Computed values

compound, space group, functional, remark, volume [Å³/atom], lab value
hexagonal In5Sr, "P6/mmm, No. 191", r²SCAN, -, 27.7, -
monoclinic SnGeSSe, "P21/m, No. 11", DFT-LDA, -, 22.5, -
tetragonal Ru2VNb, "P4/mmm, No. 123", r²SCAN, -, 14.6, -
CsVI3, P63/mmc, HSE, not the ground state, 41.5, volume 38.72 Å³/atom (diffraction)
Ba2Sr2TiCoO8, Amm2, PET-OMat-S (machine-learned potential), -, 14.4, -
orthorhombic Ta2NbZrSiGe, "Imm2, No. 44", MACE-MPA-0 (machine-learned potential), -, 17.8, -
RbNaCuSb, P21/m, GGA-PBEsol, -, 28.6, -
orthorhombic Fr2GeAs2, "Ibam, No. 72", r²SCAN, -, 39.1, -
monoclinic Ga4InAsSb4, "Cm, No. 8", HSE, -, 28.8, -
Ge3C2, Imm2, PET-OMat-S (machine-learned potential), -, 14.0, -
tetragonal Ti4CSb2, "I4/mmm, No. 139", GGA-PBEsol, -, 16.8, -
tetragonal La3Mg4, "I4/mmm, No. 139", r²SCAN, -, 29.3, -
SnAg, P63/mmc, HSE, -, 23.3, -
triclinic Sc8Te5S3Se2, "P1, No. 1", r²SCAN, -, 24.2, -
zinc-blende AlN, -, r²SCAN, -, 10.4, AlN (P63mc): volume 10.43 Å³/atom (diffraction)
tetragonal Cs2GeCl5I, "I4mm, No. 107", HSE, -, 34.7, -